With HSE06 hybrid DFT, we obtain for AgCuIn2Te4 [I-42m] (-1% biaxial strain in the (001) plane) a volume of 32.0 A^3/atom.
With r2SCAN meta-GGA, we obtain for PbSn5S6 [C2/m] a volume of 24.8 A^3/atom.
Calculations on Pb4Sn2S2Te3Se [C2] with GGA-PBEsol (remark: doubtful: it relaxed to a cell whose proportions differ from the given one's by over 8%) yield a volume of 29.2 A^3/atom.
Calculations on MgZn2In2O6 [R3m] (-2% biaxial strain in the (11-20) plane) with MACE-MPA-0 (machine-learned potential) yield a volume of 13.0 A^3/atom.
Calculations on Hf4TaW3Si4 [I-42m] (-1.5% biaxial strain in the (001) plane) with r2SCAN meta-GGA yield a volume of 16.6 A^3/atom.
Calculations on AgIO3 [R3m] with vdW-DF3-opt2 yield a volume of 16.9 A^3/atom. In the lab, AgIO3 (Pca21) shows a volume of 15.94 Å³/atom (diffraction).
Calculations on Sc3Ru2Ga [P4/mmm] with HSE06 hybrid DFT yield a volume of 17.1 A^3/atom.
Calculations on TiCu3 [Pmmn] (-2% uniaxial strain along [010]) with r2SCAN meta-GGA yield a volume of 12.5 A^3/atom.
With HSE06 hybrid DFT, we obtain for Ca2ScIO6 [R3] a volume of 13.2 A^3/atom.
With r²SCAN0, we obtain for Al2NP [R3m] (at 7.5 GPa) a volume of 14.0 A^3/atom.
With GGA-PBEsol, we obtain for W2CoPt [Pmm2] a volume of 14.0 A^3/atom.
With r²SCAN+D4, we obtain for C5N4 [R3c] (at 1 GPa) a volume of 13.1 A^3/atom.
Calculations on CaLaAuCu [P3m1] with DFT-LDA yield a volume of 24.9 A^3/atom.
Calculations on ordered In0.2Ga0.8As [R3m] with HSE06 hybrid DFT yield a volume of 24.0 A^3/atom.
Calculations on Co4NbV3 [I4/mmm] with HSEsol yield a volume of 11.6 A^3/atom.
Calculations on ZnSc2GeN4 [Pm] with r2SCAN meta-GGA yield a volume of 13.0 A^3/atom.
With optPBE-vdW, we obtain for SrRh2Ge2 [I4/mmm] a volume of 19.6 A^3/atom.
With HSE06 hybrid DFT, we obtain for TaWGe2 [Pm] a volume of 16.5 A^3/atom.
Calculations on Pd8Te [I4/mmm] with GGA-PBEsol yield a volume of 15.2 A^3/atom.
Calculations on ZnBiCl [Cmcm] with HSE06+D3(BJ) yield a volume of 27.2 A^3/atom.
With PET-OMAD-S (machine-learned potential), we obtain for In2PBi [I-42d] a volume of 30.8 A^3/atom.
Calculations on Ca3Ni2O5 [Immm] with r²SCAN+rVV10 yield a volume of 11.6 A^3/atom.
With GGA-PBEsol, we obtain for Fe5CoTe6 [R-3] (remark: doubtful) a volume of 17.2 A^3/atom.
Calculations on GaB4As3PSb [P1] (-0.8% uniaxial strain along [100]) with GGA-PBEsol yield a volume of 15.4 A^3/atom.